First-principles data

formula & symmetry & theory & remark & net magnetic moment μ [μB/atom] & lab value \\
\hline
full-Heusler Co$_{2}$FeSi & - & r2SCAN & - & 1.50 & saturation moment per atom 1.492 μB (L2_1 Heusler, 5 K, SQUID magnetometry) \\
Ta2PdSe4S2 & C2/m & r2SCAN+rVV10 & - & 0.00 & - \\
Magnéli phase V5O9 & P-1 & r2SCAN & - & 0.50 & - \\
Ba3CaCr4(PO4)8 & C2 & HSE06 & the magnetic order is undecided & 0.17 & - \\
Ba$_{15}$SnO$_{4}$F$_{24}$ & Cm, No. 8 & PBE0 & - & 0.00 & - \\
PbMg$_{8}$Cd$_{3}$S$_{12}$ & P1, No. 1 & r2SCANh & - & 0.00 & - \\
Zr3Au & Pm-3m & r2SCAN & - & 0.00 & - \\
LiNiN & P4/mmm, No. 123 & r2SCAN & - & 0.00 & - \\
olivine-type CaYGaO4 & Pnma & HSE06 & - & 0.00 & - \\
Mo3NiB3 & Cmcm & r2SCAN & - & 0.00 & - \\
Mg$_{2}$In$_{2}$Te$_{2}$Se$_{3}$ & P$\bar{3}$m1, No. 164 & r2SCAN+rVV10 & - & 0.00 & - \\
Ca$_{2}$Ge$_{7}$O$_{16}$ & P$\bar{4}$b2, No. 117 & r2SCAN & - & 0.00 & - \\